Simulation summary

When the (001) surface of monoclinic HfO2 [P21/c] (10.6 Å film) is calculated with r²SCAN (remark: doubtful: it includes the strain energy of another functional's geometry), the surface energy is 1.69 J m⁻². We ran GGA-PBEsol on Cu2ScGaO4 (copper scandium gallium oxide) [P-3m1] and found that its bulk modulus B0 is 154 GPa. When TiTaNbC3 (titanium tantalum niobium carbide) [Cm] (biaxially strained by +0.75% in the (10-10) plane) is calculated with r²SCAN, the electronic density of states near the Fermi level (within about 0.4 eV) is 0.305 states/eV per atom. We ran GGA-PBEsol on ZnS [P42/mnm] and found that its volume per atom is 20.2 A^3/atom. Experimentally, ZnS (8-layer polytype, P63mc) has a volume of 19.71 Å³/atom (diffraction). We ran GGA-PBEsol on the BaNCSCl(010) surface [P21/m] (slab thickness = 9.2 Å) and found that its mean nearest-neighbour (NN) spacing is 1.953 Å, its film thickness (nucleus to nucleus) is 7.592 Å and its smallest interatomic separation is 1.181 Å. We ran r²SCAN on a (0001)-cut slab of Hf-Ti compound HfTi3 (thickness of about 9 Å, with substitution of the outermost Hf by Zr) and found that its vacuum work function is 4.49 eV. When tetragonal barium titanate [P4mm] is calculated with HSE, the calculated width of the largest electronic gap close to EF is 3.335 eV and the calculated ε(lowest unoccupied) − ε(highest occupied) is 3.335 eV. Measurements on it find a band gap of 3.3 eV (tetragonal). When ScAl3O6 [R3] is calculated with GGA-PBEsol, the formation enthalpy is -3.23 eV/atom. We ran r²SCAN on a neutral Si vacancy (next to 3 Ge and 1 Si) in GeSi3 [R3m] (under +1% of biaxial strain in the (0001) plane ({111} on the underlying cubic axes), 52-atom cell, Si-rich) (remark: doubtful: it includes the strain energy of another functional's geometry) and found that its formation energy is 3.42 eV. When a (11-20) slab of Nb3VN4 (niobium vanadium nitride) [P-6m2] (slab thickness = 4.4 Å) is calculated with GGA-PBE, the electronic density of states near the Fermi level (within about 0.2 eV) is 0.729 states/eV per atom. We ran r²SCAN on the (010) surface of ScIn2Cu3O6 [C2/m] (9.8 Å film) and found that its surface energy is 1.06 J m⁻². When a 2D sheet of Al2TeSe is calculated with GGA-PBEsol, the ionization potential is 5.57 eV. We ran GGA-PBE on the (100) surface of CoNiGeSi [P21] (13.7 Å film) and found that its vacuum work function is 4.68 eV. We ran PBE+D3(BJ) on InGaAl2O6 (indium gallium aluminum oxide) [R3] and found that its me* is 0.28 m₀. When a neutral Hf vacancy in HfTaNbC3 [P3m1] (24-atom cell, from the pure elements) is calculated with GGA-PBEsol, the formation energy is 6.76 eV. We ran GGA-PBE on a 2D sheet of 1T-platinum diselenide [P-3m1] (layer count 1) and found that its electron affinity (EA) is 4.32 eV. When a neutral sulfur monovacancy (V_S) in gallium(II) sulfide [R-3m] (in-plane strain: +2.4% biaxial, plane: (0001), cell size: 52 atoms, μ_S at the S-rich limit) is calculated with PET-OMat-S+D3(BJ) (machine-learned potential), the formation energy is 3.28 eV. We ran DFT-LDA on a silver substitutional on cadmium (Ag_Cd) in CdZn7S8 (cadmium zinc sulfide) [P3m1] (1-in-4 replacement) (remark: doubtful: the moment doesn't fit the electron count, so bands are partly filled on this k-mesh) and found that its calculated width of the largest electronic gap close to EF is 1.461 eV and its calculated ε(lowest unoccupied) − ε(highest occupied) is 0.000 eV. When ZrTe2O8 [P-3m1] is calculated with PBE+D3(BJ), the average high-frequency dielectric constant is 3.664, the direction-averaged n(0) is 1.914 and the refractive index difference ne − no is -0.100. We ran MACE-MPA-0 (machine-learned potential) on a neutral chlorine monovacancy (V_Cl) (6-fold site) in Li6MgCl8 Suzuki phase (30 atoms per supercell, pure elements as reference) and found that its formation energy is 3.38 eV. When the (010) surface of MgZn2SeTe2 [Imm2] (8.6 Å film) is calculated with GGA-PBEsol, the mean nearest-neighbour (NN) spacing is 2.541 Å, the film thickness (nucleus to nucleus) is 7.104 Å and the smallest interatomic separation is 2.440 Å. When an aluminum substitutional on zinc (Al_Zn) in tetragonal zinc fluoride (1-in-16 replacement) is calculated with r2SCAN+D3(BJ)-ATM, the calculated width of the largest electronic gap close to EF is 4.212 eV and the calculated ε(lowest unoccupied) − ε(highest occupied) is 0.000 eV. When undoped ZnF2 (P42/mnm) is measured, the band gap is 7.0 eV. We ran PBE+D3(BJ) on antimony telluride [Pnma] and found that its me* is 0.20 m₀. We ran PET-OMat-S+D3(BJ) (machine-learned potential) on a (11-20) slab of InGaN2 (indium gallium nitride) [R3m] (slab thickness = 8.5 Å) and found that its surface energy is 1.62 J m⁻².